formula  symmetry  system  method  remark  result  lab value
MoBe  Cmcm  (111) surface  DFT-r2SCAN  -  E_surf 3.30 J m⁻²  -
BaY₂O₂  I4/mmm  -  r²SCAN+rVV10, from the optical spectrum  -  plasma frequency of the conduction electrons 1.85 eV  -
LiRuIn2  Fm-3m  (331) surface  DFT-PBEsol  -  E_surf 1.10 J m⁻²  -
LaPt₂B₂C  I4/mmm  -  isotropic Eliashberg theory in r²SCAN  -  superconducting critical temperature Tc (isotropic Migdal–Eliashberg, r2SCAN) 9.7 K  superconducting temperature = 10 K (LuNi2B2C type)
Zr₈O₃N₂  R3̄m  -  r²SCAN, with independent particles  -  Im(ñ) of the film at 365 nm 2.41; refractive index n of the film at 365 nm 1.87  -
Ca₃SnTe₄  P4/mmm  -  DFT-r2SCAN  -  κL along a at room temperature (BTE, r2SCAN) 2.65 W m-1 K-1; lattice thermal cond. κ_latt ∥ b (T = 300 K, r2SCAN, Boltzmann eq.) 2.65 W m-1 K-1; lattice thermal conductivity along the c axis at room temperature (BTE, r2SCAN) 1.29 W m-1 K-1; thermal-conductivity-weighted median phonon mean free path at room temperature from r2SCAN BTE calculations 8.2 nm; κL (avg., isotopically pure, 300 K, r2SCAN-BTE) 2.23 W m-1 K-1; relative weight of four-phonon processes in the scattering of heat-conducting phonons at room temperature (r2SCAN Boltzmann transport) 27.6 %  -
RbSn₃As₃  Pnma  temperature: 900, bands: hse06, carriers: holes, doping: 19  perturbation theory (r²SCAN)  -  electronic contribution to the dielectric constant as entered in AMSET 11.3  -
Ac₆IrO₁₂  R3̄  -  DFT-r2SCAN  -  cell volume per atom 17.6 A^3/atom  -
Tb5Ru2Te2  Cmcm  -  DFT-r2SCAN  -  modulus of elasticity in shear 23 GPa; E 62 GPa  -
ordered ZnTe₀.₅Se₀.₅  R3m  -  strained cells' levels (r²SCAN, without spin-orbit coupling)  -  deformation potential constant for holes 3.1 eV  -
wurtz-kesterite Li₂ZnSnS₄  -  -  DFT-HSE06  -  computed minimum direct band gap 3.37 eV  band gap = 2.87 eV (powder, diffuse reflectance)
Nb₃C₂  Fddd  -  DFT-r2SCAN  -  ρ_calc 7.66 g/cm³; signed distance to the hull of all other phases (positive above) 19 meV per atom; cohesive energy 7.52 eV atom⁻¹; DOS(EF) 0.54 per eV per atom  -
La2SnTe  I41/amd  temperature: 300, mass of: Te, mass: 300.0  Boltzmann equation in r²SCAN, with Te's mass set to 300  without scattering by electrons; metallic, and in good metals electrons carry most of the heat; the lattice part leaves out scattering by electrons, so may be too high  κL along b at room temperature (r2SCAN, phonon BTE, modified mass for one element) 11.32 W m-1 K-1; c-axis lattice thermal conductivity at room temperature from the Boltzmann transport equation in r2SCAN with the atomic mass of one element altered 5.89 W m-1 K-1  -
2H-LiNbS₂  -  temperature: 300  DFT-HSE06  -  lattice thermal conductivity along the most conductive direction at room temperature from the Boltzmann transport equation with HSE06 20.78 W m-1 K-1; isotropic average of κl at room temperature in the absence of isotopic disorder (HSE06 Boltzmann transport calculation) 14.88 W m-1 K-1; relative contribution of four-phonon processes to the scattering of heat-carrying modes at room temperature, from the Boltzmann transport equation with HSE06 8.0 %; mean free path above which phonons carry half of the heat at room temperature (Boltzmann transport, HSE06) 32.8 nm; κ_lat (a axis, 300 K, HSE06 BTE) 20.78 W m-1 K-1; κL along b at room temperature (BTE, HSE06) 20.78 W m-1 K-1  -
Ba₃Co₂O₉  R3̄c  -  DFT-r2SCAN  -  B0 79 GPa  -
Sb2O(SO4)2  P41212  -  DFT-HSE06  without LO-TO splitting  maximum zone-center phonon frequency (no LO-TO splitting) 1245 cm⁻¹  -
La₅Pt₂O₁₂ (001)  C2/m  -  DFT-r2SCAN  -  E_surf 0.98 J m⁻²  -
RbCu5Se3  Pmma  -  DFT-r2SCAN  -  modulus of elasticity in shear 9 GPa; E 26 GPa  -
La2PtO4  Cmce  gap: HSE06, wavelength: 193, thickness: 500  r²SCAN with independent particles and HSE06's gap, at long wavelengths  -  independent-particle refractive index in the long-wavelength limit 2.40; independent-particle birefringence Δn in the long-wavelength limit 0.373  -
chalcopyrite CuGaSe₂  -  -  DFT-HSE06  -  computed minimum direct band gap 1.35 eV  band gap = 1.7 eV (experimental value quoted from Samanta)
TaMo₈  I4/mmm  -  DFT-r2SCAN  -  E_f -0.06 eV atom⁻¹  -
InGa₂N₃  Cmc2₁  -  DFT-HSE06  -  computed minimum direct band gap 2.19 eV; ρ_calc 6.52 g/cm³; signed distance to the hull of all other phases (positive above) 38 meV per atom  -
Pd₇InAs₂  I4/mmm  -  DFT-r2SCAN  -  cell volume per atom 16.4 A^3/atom  -
K₂AgP  Cmcm  -  DFT-r2SCAN  -  ε∞ (r2SCAN) 5.87  -